DFT results

PbHgTe2 [R-3m] (at 1 GPa) was studied in r²SCAN, where its average DOS within approximately ±0.2 eV of the Fermi level equals 0.325 states/eV per atom and its mean magnitude of the group velocity on the Fermi surface equals 6.387 10⁵ m/s.

Within PBE, Hf3N5Ti2 [R-3m, rhombohedral] ([11-20] axis strained uniaxially by -0.5%) is found to have an average DOS within approximately ±0.2 eV of the Fermi level of 0.397 states/eV per atom, a strain energy of 0.312 meV per atom and a uniaxial stress (+ tensile, − compressive) of -1.901 GPa.

Within HSE06@PBE, B6P [R-3m, rhombohedral] ((10-10) in-plane biaxial strain of +1%) (remark: doubtful: the step to a band edge, which was taken from another method's bands, may not hold here) is found to have a calculated Eg^dir of 3.498 eV.

Within PBEsol, BaC2CdO6 [R-3m, rhombohedral] is found to have an atomic volume of 13.5 Å³ per atom.

Within r²SCAN, La2ScO2 [I4/mmm] (remark: doubtful: a missing or small moment may come from starting with too little spin, or none) is found to have a formation energy of -2.22 eV/atom.

Within PBE, Na2O3Pt [Fddd, orthorhombic] ((001) in-plane biaxial strain of -1%) is found to have a harmonic average of the effective mass of holes over crystal directions of 1.951 m₀, a strain energy of 1.626 meV per atom and a ⟨σ∥⟩ (tension positive) of -1.977 GPa.

t-O2Zr was studied in PBEsol, where its cell length a equals 3.576 Å, its c lattice constant equals 5.165 Å, its mass density equals 6.195 g/cm3 and its average distance from each atom to its closest neighbor equals 2.068 Å. Experimentally, O2Zr (P42/nmc) has a = 3.599, c = 5.159 Å (powder X-ray diffraction) and a density of 6.1 g/cm³ (tetragonal).

Within r²SCAN, wurtzite GaAs [P63mc] is found to have a calculated band-gap energy of 0.94 eV. When GaAs (cubic, F-43m) is measured, the band gap is 1.35 eV.

Al6CuIr [P-6m2, hexagonal] (under 2.5 GPa) was studied in PBEsol, where its cell length a equals 4.275 Å, its c lattice constant equals 7.548 Å, its mass density equals 5.805 g/cm3 and its average distance from each atom to its closest neighbor equals 2.468 Å.

WZ AlAs was studied in HSE06, where its calculated Eg^dir equals 2.429 eV. Experiment gives AlAs (phase not stated) a smallest direct gap of 3.05 eV (4 K).

In3PAs2 [P3m1] was studied in PET-OMAD-S (machine-learned potential), where its B0 equals 56 GPa.

C6CdCs2FeN6 [Fm-3m, cubic] ((001) in-plane biaxial strain of -2.4%) was studied in SevenNet-0 (machine-learned potential), where its strain energy equals 6.357 meV per atom and its ⟨σ∥⟩ (tension positive) equals -2.489 GPa.

HfO6SnSr2 [P4/mmm, tetragonal] (under 6 GPa) was studied in PBEsol, where its cell length a equals 4.051 Å, its c lattice constant equals 8.042 Å, its mass density equals 7.154 g/cm3, its average distance from each atom to its closest neighbor equals 2.177 Å, its shortest Hf–neighbor distance in the first coordination shell equals 2.025 Å and its longest center-to-vertex distance in the Hf coordination polyhedron equals 2.030 Å.

Within r²SCAN, orthorhombic BW ([001] axis strained uniaxially by +1.5%) is found to have an atomic volume of 10.4 Å³ per atom. In the lab, unstrained BW (I41/amd) shows a volume of 10.27 Å³/atom (diffraction).

FePt3 [Pm-3m, cubic] (cell parameters taken from Pt3Sn) was studied in r²SCAN, where its magnetization M equals 1.24 μB/atom. Measurements on unstrained FePt3 (disordered fcc, Fm-3m) find a saturation moment per atom of 1 μB (disordered by cold working, low temperature).

Cr5Fe7Y [Imm2, orthorhombic] ((001) in-plane biaxial strain of -1%) was studied in PET-OMat-S (machine-learned potential), where its strain energy equals 2.116 meV per atom and its ⟨σ∥⟩ (tension positive) equals -2.751 GPa.